DFT results

crystal & space group & case & method & remark & result & measured \\
\hline
orthorhombic In2NP & Pmc21 & - & PBEsol & - & average volume per atom 19.9 A^3/atom & - \\
monoclinic ZnGeO3 & C2/c & [001] axis strained uniaxially by +1.2% & rigid-ion Morse (force field) & - & strain energy per atom 0.887 meV atom⁻¹; axial stress under uniaxial loading (tensile positive) 1.802 GPa & - \\
orthorhombic In6PAs3Sb2 & Pmm2 & - & LDA & - & K0 56 GPa & - \\
orthorhombic Fe2Mn & Fmmm & -1.5% biaxial strain parallel to (001) & PBEsol & - & magnetization M 1.59 μ_B/atom & - \\
Ba2HfO4 & I4/mmm & - & PET-OMat-S (machine-learned potential) & - & average volume per atom 17.1 A^3/atom & - \\
rhombohedral LaAlO3 & R-3c & - & MACE-MPA-0+D3(BJ) (machine-learned potential) & - & average volume per atom 10.9 A^3/atom & volume = 11.05 Å³/atom (diffraction) \\
monoclinic TiHfSi4 & P2/c & - & PBE & - & average volume per atom 15.2 A^3/atom & - \\
orthorhombic Sn3PbS8 & Cmmm & - & SevenNet-0 (machine-learned potential) & - & enthalpy of formation -0.13 eV atom⁻¹ & - \\
tetragonal MgNaAs & P4/nmm & [100] axis strained uniaxially by -1% & PBEsol & doubtful & total (electronic + ionic) dielectric constant 16.6 & - \\
NiAs-type PtSb & P63/mmc & -1% biaxial strain parallel to (0001) & PET-OMAD-S (machine-learned potential) & - & strain energy per atom 2.264 meV atom⁻¹; average in-plane normal stress (+ tensile, − compressive) -1.732 GPa & - \\
monoclinic ZrSc2PbO6 & P21/c & - & HSE06 & - & computed band gap Eg 2.46 eV & - \\
SnSe & - & sheet & PBE & - & enthalpy of formation -0.39 eV atom⁻¹ & - \\
trigonal W2SSeTe2 & P3m1 & - & rev-vdW-DF2 & - & computed band gap Eg 0.63 eV & - \\
monoclinic ZrCl4 & P2/c & - & HSE06@PBE & - & computed minimum direct band gap 5.198 eV & - \\
cubic Bi3Ir & Im-3 & - & SCAN & - & near-Fermi-level density of states (DOS, window half-width ≈ 0.4 eV) 0.346 states/eV per atom & - \\
tetragonal SnRuSr2O6 & I4/m & +1% biaxial strain parallel to (100) & PBE & not the ground state & near-Fermi-level density of states (DOS, window half-width ≈ 0.2 eV) 0.436 states/eV per atom; electron spin polarization in an energy window around EF -99.46 %; maximum spin magnetic moment on a single atom 1.416 μB; strain energy per atom 1.956 meV atom⁻¹; average in-plane normal stress (+ tensile, − compressive) 2.442 GPa & - \\